Calculated properties

Formula & Symmetry & Case & Functional & Calculated electronic band gap [eV] & experimental value \\
\hline
magnesium molybdenum oxide (MgMoO4) & P-1 & - & HSE06 hybrid DFT & 4.16 & MgMoO4 (C2/m): optical gap = 4.97 eV (the energy at which the edge's Urbach tails converge, from 100 to 500 K, by optical absorption, on a single crystal) \\
calcium indium oxide (CaIn2O4) & Fd-3m & - & HSE06 hybrid DFT & 3.58 & CaIn2O4 (orthorhombic, Pnma): band gap = 3.88 eV (powder, diffuse reflectance) \\
β-HfNI & - & - & HSE06 hybrid DFT & 1.75 & - \\
Y7Al24MoO48 & C2 & - & HSE06 hybrid DFT & 4.08 & - \\
Cu2SiTe2Se & Cmc2_1 & - & r2SCANh & 1.05 & - \\
magnesium mercury selenide (Mg2HgSe3) & Cmc2_1 & - & G0W0 with spin-orbit coupling & 2.71 & - \\
CdZnSi2As4 & I-4 & start: r²SCAN & GW (G₀W₀@r2SCAN) & 1.79 & - \\
VCl3·6H2O & R-3c & - & HSE06 hybrid DFT & 3.69 & - \\